We ran r²SCAN on Ca2Ni2Zn3 (C2/m) and found that its plasma frequency is 4.39 eV, its rms Fermi velocity is 5.08 ×10⁵ m/s, its resistivity times mean free path is 13.9 ×10⁻¹⁶ Ω m², its lowest plasma frequency is 3.15 eV, its highest plasma frequency is 4.91 eV and its resistivity times mean free path along best axis is 11.4 ×10⁻¹⁶ Ω m².
When europium-151 Mössbauer spectra of CeEuAgSi₃ (Fmmm) is calculated with r²SCAN, the isomer shift against EuF3 (Eu) is -9.3 mm/s.
We ran r2SCAN+rVV10 on Rb₂ThPuS₄ (P2/m) and found that its mean Bader charge (Rb) is 0.78 e, its mean Bader charge (Th) is 2.27 e, its mean Bader charge (Pu) is 1.63 e and its mean Bader charge (S) is -1.37 e.
When SrY3In4 (P4/mmm) is calculated with r²SCAN, the mean interband ε2 from 800 to 2500 nm is 25.
When BaAg₇Zn₅ (Imm2) is calculated with r²SCAN, the reflectance (450 nm) is 71 %, the reflectance (550 nm) is 76 %, the reflectance (633 nm) is 78 % and the reflectance (650 nm) is 78 %.
Experimentally, C2H2F3NO (P212121) has a volume of 11.06 Å³/atom (143 K, diffraction). We ran r2SCAN+rVV10 on C₂H₂F₃NO (P2₁2₁2₁) and found that its volume is 10.1 Å³ per atom.
When LaBi2Cu2O4Se2 (I4/mmm) is calculated with r2SCAN+rVV10, the volume is 17.4 Å³ per atom.
When Cs2CaHgCl6 (Fm-3m) is calculated with r2SCAN+rVV10 shifted to the HSE06 gap, the refractive index at long wavelengths is 1.75, the electronic permittivity is 3.07, the refractive index at 589 nm is 1.78, the Abbe number is 34, the onset of direct absorption at 1 per μm is 4.42 eV and the computed onset above band gap is 0.37 eV.
We ran r2SCAN+U on CuMnAsO6 (P-31c) and found that its log moment slope with log volume is 0.37 and its hydrostatic bulk modulus is 172 GPa.
We ran r2SCAN+rVV10 on C₁₂H₂₄AgI₃S₆ (C2/m) and found that its electron density of states mass is 17 m_e, its effective density of conduction states at 300 K is 1.8e+21 per cm³, its distance to the next conduction band is 2.42 eV, its hole mass is 12 m_e, its hole density of states mass is 7.7 m_e and its effective density of valence states at 300 K is 5.4e+20 per cm³.
We ran r2SCAN+rVV10 shifted to the HSE06 gap on Rb₂PbTh₂Te₆ (C2/m) and found that its computed onset above band gap is 0.26 eV, its onset of direct absorption at 10 per μm is 2.87 eV, its direct absorption at 589 nm is 0.00 per μm and its efficiency of an ideal solar cell 0.5 μm thick by direct absorption is 7.6 %.
When Ba₂Ir₃O₈ (C2/m) is calculated with r2SCAN shifted to the HSE06 gap, the refractive index at 589 nm (at 14° from b) is 2.16, the refractive index at 589 nm (at 13° from a) is 2.06 and the refractive index at 589 nm (at 16° from c) is 2.74.
We ran r²SCAN on Ti₄ZnC₃ (P6₃/mmc) and found that its reflectance (450 nm) is 47 %, its reflectance (550 nm) is 44 %, its reflectance (633 nm) is 42 % and its reflectance (650 nm) is 41 %.
We ran r²SCAN on shortite Na₂Ca₂(CO₃)₃ and found that its formation energy is -2.24 eV per atom.
When Mn₂TiO₆ (C2/m) is calculated with HSE06, the computed least direct gap is 3.73 eV.
When CsPmCdTe₃ (Cmcm) is calculated with r2SCAN+rVV10, the formation energy is -1.32 eV per atom.
We ran r2SCAN+U on BaPuTi2O6 (P4/mmm) and found that its states at the Fermi level is 0.34 per eV per atom.
We ran r2SCAN+rVV10 shifted to the HSE06 gap on C₅H₂S₄ (P2₁2₁2₁) and found that its computed onset above band gap is 0.37 eV, its onset of direct absorption at 10 per μm is 2.89 eV, its direct absorption at 589 nm is 0.00 per μm and its efficiency of an ideal solar cell 0.5 μm thick by direct absorption is 5.8 %.
When Rb₃Pu(PO₄)₂ (C2/m) is calculated with r2SCAN shifted to the HSE06 gap, the refractive index at long wavelengths is 1.60, the electronic permittivity is 2.57, the refractive index at 589 nm is 1.62, the birefringence at long wavelengths is 0.016, the birefringence at 589 nm is 0.018 and the Abbe number is 69.
When ZrAg2Zn3 (P4/mmm) is calculated with r²SCAN, the resistivity times mean free path along worst axis is 22.6 ×10⁻¹⁶ Ω m².
We ran r²SCAN on Pt₂InS₃ (P-3m1) and found that its absorption of a small sphere in water (400 to 700 nm) is 14 μm²/μm³ and its absorption of a small sphere in water (700 to 1350 nm) is 9.9 μm²/μm³.
We ran r2SCAN+rVV10 on C₁₀H₁₀N₂O₂ (P2₁/c) and found that its distance to the next valence band is 0.00 eV.
When Na₂MgSe₂ (Ibam) is calculated with r2SCAN+rVV10, the gap slope with pressure is 115 meV/GPa, the computed gap slope with log volume is -3.23 eV, the computed least direct gap slope with log volume is -3.23 eV and the hydrostatic bulk modulus is 28.0 GPa.
When CaAtCl (C2/m) is calculated with r2SCAN+rVV10, the volume is 35.5 Å³ per atom.
When Rb4CdU3O12 (Im-3m) is calculated with r2SCAN + spin-orbit coupling, the r2SCAN gap with the coupling is 1.81 eV.
When Ni₄Rh₃Cu (I4/mmm) is calculated with r²SCAN, the electrons per atom (filled shells, Ni 3d) is 8.7, the band centre from the Fermi level (filled shells, Ni 3d) is -2.24 eV, the electrons per atom (filled shells, Rh 4d) is 8.3, the band centre from the Fermi level (filled shells, Rh 4d) is -3.04 eV, the electrons per atom (filled shells, Cu 3d) is 9.7 and the band centre from the Fermi level (filled shells, Cu 3d) is -2.98 eV.
We ran r²SCAN on ZrTiPd₂Sn₂ (Pm) and found that its elastic constant (C11) is 210 GPa, its elastic constant (C12) is 78.9 GPa, its elastic constant (C13) is 99.2 GPa, its elastic constant (C22) is 211 GPa, its elastic constant (C23) is 98.5 GPa and its elastic constant (C33) is 191 GPa.
When (C₂H₆OS)(CH₂Cl₂) (P-1) is calculated with HSE06, the computed band gap is 5.24 eV.
When Rb2NaGaF6 (Fm-3m) is calculated with r²SCAN, the r2SCAN gap without the coupling is 7.27 eV.
When Ti₃Rh₂Ir (P4/mmm) is calculated with r²SCAN, the nearest neighbours (Ti–Rh) is 2.65 Å and the nearest neighbours (Ti–Ir) is 2.69 Å.
We ran r²SCAN on ZrNbAs (I4/mmm) and found that its permittivity at 633 nm (ε1) is -0.51 and its permittivity at 633 nm (ε2) is 23.
When LiTlVI6 (C2) is calculated with HSE06, the sizes of the largest moments within atomic spheres (V) is 1.97 μB.